Computed values

r2SCAN+rVV10 predicts that wurtzite GaN with 25% Ca and 25% Ti on the cation sublattice (stress-free, one quasi-random Ga24Ca12Ti12N48 cell) (remark: not checked against measurements) has a unit-cell parameter a of 3.371 Å and a unit-cell parameter c of 5.237 Å.

DFT (LDA) gives wz-GaN with a cation-site Y concentration of 16.7% ((0001) film at -3% biaxial strain, one quasi-random Ga40Y8N48 cell) (remark: not checked against measurements) a unit-cell parameter a of 3.159 Å and a unit-cell parameter c of 5.332 Å.

DFT-PBEsol predicts that AlN:B (4.17 cat%), layered hexagonal structure with the layers fixed flat (clamped to the wurtzite phase's (0001) plane at -2% biaxial strain, one quasi-random Al46B2N48 cell) (remark: not checked against measurements) has a unit-cell parameter a of 3.029 Å and a unit-cell parameter c of 4.630 Å.

DFT-PBEsol gives polar orthorhombic ZrO₂ (space group 29) with cation-site Sc at 6.25% and compensating O vacancies on 1.56% of the O sublattice ((001) film at 0% biaxial strain, one quasi-random Zr30Sc2O63 cell) (remark: not checked against measurements) a unit-cell parameter a of 5.246 Å, a unit-cell edge b of 5.050 Å and a unit-cell parameter c of 5.081 Å.

DFT (LDA) predicts that polar o-Hf₀.₅Zr₀.₅O₂ with 6.25% of the cations replaced by Ge ((111) film at +1% biaxial strain, one quasi-random Hf15Zr15Ge2O64 cell) (remark: not checked against measurements) has a unit-cell parameter a of 5.244 Å, a unit-cell edge b of 4.987 Å and a unit-cell parameter c of 5.011 Å.

r2SCAN+rVV10 gives rock-salt Al₀.₇₅Sc₀.₂₅N doped with 8.33 at.% Lu (cation basis) (stress-free, one quasi-random Al32Sc12Lu4N48 cell) (remark: not checked against measurements) a unit-cell parameter a of 4.240 Å.

DFT-PBEsol gives polar orthorhombic ZrO₂ (space group 29) with cation-site Lu at 6.25% and compensating O vacancies on 1.56% of the O sublattice ((111) film at +2% biaxial strain, one quasi-random Zr30Lu2O63 cell) (remark: not checked against measurements) a unit-cell parameter a of 5.299 Å, a unit-cell edge b of 5.101 Å and a unit-cell parameter c of 5.127 Å.

DFT-PBEsol gives polar orthorhombic HfO₂ (space group 29) with cation-site Al at 6.25% and compensating O vacancies on 1.56% of the O sublattice ((001) film at +2% biaxial strain, one quasi-random Hf30Al2O63 cell) (remark: not checked against measurements) a unit-cell parameter a of 5.323 Å, a unit-cell edge b of 5.098 Å and a unit-cell parameter c of 4.976 Å.

r2SCAN+rVV10 gives wurtzite Ga0.75Sc0.25N with La on 8.33% of the cation sites (stress-free, one quasi-random Ga32Sc12La4N48 cell) (remark: not checked against measurements) a unit-cell parameter a of 3.340 Å and a unit-cell parameter c of 5.245 Å.

r2SCAN+rVV10 gives wz-AlN with a cation-site La concentration of 33.3% ((0001) film at -3% biaxial strain, one quasi-random Al32La16N48 cell) (remark: not checked against measurements) a unit-cell parameter a of 3.276 Å and a unit-cell parameter c of 5.544 Å.

DFT-PBEsol predicts that wurtzite GaN with Li on 12.5% of the cation sites and Zr on 25% of the cation sites (stress-free, one quasi-random Ga30Zr12Li6N48 cell) (remark: not checked against measurements) has a unit-cell parameter a of 3.332 Å and a unit-cell parameter c of 5.105 Å.

DFT (LDA) gives rutile TiO2 with 1 Te for Ti in 16 formula units (stress-free, space group Fmm2, the ideal rutile cell's axes a ≤ b) (remark: not checked against measurements) a cell parameter a of 4.572 Å, a cell parameter along the b axis of 4.572 Å, a c-axis length of 2.948 Å, a V/Z of 30.80 Å³ and a maximum deviation from 90° of the angles between lattice vectors of 0.1 deg.

DFT-r2SCAN predicts that MoIr₃ in P6₃/mmc has an a-axis lattice constant of 5.5031 Å and a c-axis length of 4.3884 Å. As measured, it has a = 5.487, c = 4.385 Å (polycrystal, X-ray powder diffraction).

r2SCAN+rVV10 predicts that rock salt AlN with Hf on 8.33% of the cation sites and C on 8.33% of the anion sites (stress-free, one quasi-random Al44Hf4C4N44 cell) (remark: not checked against measurements) has a unit-cell parameter a of 4.114 Å.

DFT-PBEsol predicts that polar orthorhombic HfO₂ (space group 29) with cation-site Nd at 12.5% and compensating O vacancies on 3.12% of the O sublattice (stress-free, one quasi-random Hf28Nd4O62 cell) (remark: not checked against measurements; the polar phase is strongly distorted) has a unit-cell parameter a of 5.222 Å, a unit-cell edge b of 5.090 Å and a unit-cell parameter c of 5.137 Å.

RPBE predicts that AgAuZn2 in Fm-3m has an a-axis lattice constant of 6.4413 Å. Experiment gives AgAuZn2 (Fm-3m) a = 6.296 Å (diffraction).

r2SCAN+rVV10 gives the 180° domain wall on (11-20) in wurtzite Al0.833Mg0.083Zr0.083N (the armchair inversion boundary, one random arrangement of 240 sites) a unit-cell parameter a in the single-domain state of 3.173 Å and a c_single-domain of 5.009 Å.

DFT-PBEsol gives layered h-AlN (constrained to planar sheets) (clamped to the wurtzite phase's (0001) plane at +1% biaxial strain) (remark: not checked against measurements) a unit-cell parameter a of 3.144 Å and a unit-cell parameter c of 4.347 Å.

DFT-r2SCAN gives layered hexagonal Al₀.₆₇Sc₀.₃₃N, held flat, with Ti substituted on 12.5% of cation sites and 4.17% of cation sites left vacant for charge compensation (stress-free, one quasi-random Al24Sc16Ti6N48 cell) (remark: not checked against measurements) a unit-cell parameter a of 3.472 Å and a unit-cell parameter c of 4.293 Å.

DFT-r2SCAN predicts that layered hexagonal AlN co-doped with 25 cat% Ca and 25 cat% Zr, held flat (stress-free, one quasi-random Al24Ca12Zr12N48 cell) (remark: not checked against measurements) has a unit-cell parameter a of 3.589 Å and a unit-cell parameter c of 4.532 Å.

DFT-r2SCAN gives IrCuAl₂ in Cmme (axes a < c < b) an a-axis lattice constant of 5.072 Å, a unit-cell edge length b of 8.056 Å and a c-axis length of 5.204 Å. In the lab, IrCuAl2 (Cmme) shows a = 5.065 Å (X-ray powder diffraction, on the paper's own axes).

RPBE predicts that NaCl-type lutetium monosulfide has an a-axis lattice constant of 5.436 Å. In the lab, it shows a = 5.356 Å (diffraction).

DFT-r2SCAN gives wurtzite AlN with Ca on 8.33% of the cation sites and Si on 8.33% of the cation sites ((0001) film at +2% biaxial strain, one quasi-random Al40Ca4Si4N48 cell) (remark: not checked against measurements) a unit-cell parameter a of 3.208 Å and a unit-cell parameter c of 4.972 Å.

DFT-r2SCAN predicts that a random bcc W0.833Re0.167 alloy has an a-axis lattice parameter of 3.156 Å, a ⟨r_Re-Re⟩, mean bond length of 2.762 Å, a mean first-neighbor Re-W distance of 2.729 Å and a ⟨r_W-W⟩, mean bond length of 2.734 Å.

DFT-PBEsol predicts that wurtzite AlN with 12.5% Be and 12.5% Sn on the cation sublattice (stress-free, one quasi-random Al36Be6Sn6N48 cell) (remark: not checked against measurements) has a unit-cell parameter a of 3.132 Å and a unit-cell parameter c of 5.013 Å.

DFT-r2SCAN gives ZrAl3-type Pd₃In an a-axis lattice constant of 4.083 Å and a c-axis length of 15.334 Å.

DFT-PBEsol gives (Mg, O)-codoped Al₀.₇₅Sc₀.₂₅N in the layered hexagonal structure (buckling fixed at zero, 4.17% cation and 4.17% anion substitution, respectively) (stress-free, one quasi-random Al34Sc12Mg2N46O2 cell) (remark: not checked against measurements) a unit-cell parameter a of 3.405 Å and a unit-cell parameter c of 4.259 Å.

DFT-r2SCAN predicts that full-Heusler LiPd₂Ge (remark: the lattice has imaginary phonons at 295 K in one or more functionals) has an a-axis lattice constant of 6.025 Å. As measured, it has a = 6.008 Å (Heusler L21, 300 K, powder XRD).

DFT-r2SCAN gives LaPt in Cmcm an a-axis lattice constant of 3.9894 Å, a unit-cell edge length b of 11.1958 Å and a c-axis length of 4.5333 Å. Experimentally, LaPt (Cmcm) has a = 3.974, b = 11.037, c = 4.558 Å (on the paper's own axes).

r2SCAN+rVV10 gives layered hexagonal (held flat) AlN with B on 2.08% of the cation sites (stress-free, one quasi-random Al47BN48 cell) (remark: not checked against measurements) a unit-cell parameter a of 3.269 Å and a unit-cell parameter c of 4.162 Å.

r2SCAN+rVV10 gives wz-AlN with a cation-site B concentration of 8.33% ((0001) film at -3% biaxial strain, one quasi-random Al44B4N48 cell) (remark: not checked against measurements) a unit-cell parameter a of 2.969 Å and a unit-cell parameter c of 4.986 Å.

r2SCAN+rVV10 predicts that polar orthorhombic (Pca21) ZrO2 ((101) film at -2% biaxial strain) (remark: not checked against measurements) has a unit-cell parameter a of 5.269 Å, a unit-cell edge b of 4.960 Å and a unit-cell parameter c of 5.076 Å.